{"compound": "InGa₂SbAs₂", "space_group": "#44", "method": "TASK", "average electron effective mass [m_e]": 0.04}
{"compound": "BeCd₂ZnS₄", "space_group": "#160", "method": "DFT-r2SCAN", "low-frequency dielectric constant": 9.4}
{"compound": "rhombohedral KNbO₃", "method": "DFT-r2SCAN", "V/N [Å³/atom]": 13.0, "lab value": "KNbO3 (P4mm): volume 12.98 Å³/atom (diffraction)"}
{"compound": "RbMg₄Bi₃", "space_group": "#123", "method": "WC", "calculated energy band gap [eV]": 0.48}
{"compound": "ordered Zr₀.₅Ti₀.₅Se₁.₅S₁.₅", "space_group": "#6", "method": "optB88-vdW", "orientationally averaged effective hole mass (harmonic average) [m_e]": 0.532, "enthalpy of mixing ΔH_mix from the Pm end members ZrTiS₆ and ZrTiSe₆ [meV atom⁻¹]": 13.72}
{"compound": "PtZn₂Ga", "space_group": "#123", "method": "DFT-PBEsol", "electronic density of states near the Fermi level (within about 0.2 eV) [states/eV per atom]": 0.234, "Hill shear modulus [GPa]": 35.83, "E_VRH [GPa]": 98.58, "c11 [GPa]": 134.3, "c12 [GPa]": 129.2, "c13 [GPa]": 101.2}
{"compound": "RbGaPH", "space_group": "#186", "system": "fixed RbAlPH cell", "method": "DFT-PBEsol", "low-frequency dielectric constant": 9.9}
{"compound": "ordered In₀.₅Al₀.₅P₀.₂₅As₀.₇₅", "space_group": "#115", "method": "DFT-r2SCAN", "c33 [GPa]": 102.8, "c44 [GPa]": 49.13, "Poisson's ratio (Hill)": 0.270, "empirical-model Hv [GPa]": 5.711, "isotropic aggregate VP [km s⁻¹]": 5.163, "speed of sound (shear waves, polycrystal) [km s⁻¹]": 2.898}
{"compound": "BaYAuTe₃", "space_group": "#63", "method": "HSEsol", "calculated energy band gap [eV]": 1.14}
{"compound": "Ag₆As₂O₆SeS", "space_group": "#146", "method": "r²SCAN+D3(BJ)", "remark": "doubtful", "average electronic part of the relative permittivity": 6.588, "orientationally averaged refractive index in the long-wavelength limit": 2.567}
{"compound": "MnCoZn4", "space_group": "P4/mmm", "system": "-1% uniaxial strain along [100]", "method": "DFT-r2SCAN", "remark": "doubtful; without LO-TO splitting", "maximum zone-center phonon frequency (no LO-TO splitting) [cm-1]": 231}
{"compound": "LiAgCu", "space_group": "P3m1", "method": "r²SCAN+D3(BJ)", "V/N [Å³/atom]": 14.0}
{"compound": "H₆O₂ICl", "space_group": "#160", "method": "optB88-vdW", "remark": "doubtful: it relaxed to a cell whose proportions differ from the given one's by over 8%", "calculated direct gap Eg,dir [eV]": 4.801}
{"compound": "MgGeN₂", "space_group": "#166", "system": "biaxially strained by -2% in the (101̄0) plane", "method": "PET-OMat-S+D3(BJ) (machine-learned potential)", "strain-induced change in total energy [meV atom⁻¹]": 10.87, "mean in-plane normal stress in the tension-positive convention [GPa]": -9.604}
{"compound": "LuTeCl", "space_group": "#129", "method": "DFT-PBEsol", "average electron effective mass [m_e]": 0.35}
{"compound": "Sr2SbSnBi", "space_group": "P21/m", "method": "PET-MAD-S 1.6 (machine-learned potential)", "Hill shear modulus [GPa]": 12.84, "E_VRH [GPa]": 33.40, "Poisson's ratio (Hill)": 0.300, "isotropic aggregate VP [km s⁻¹]": 2.850, "speed of sound (shear waves, polycrystal) [km s⁻¹]": 1.523, "Debye temperature (elastic) [K]": 151.4}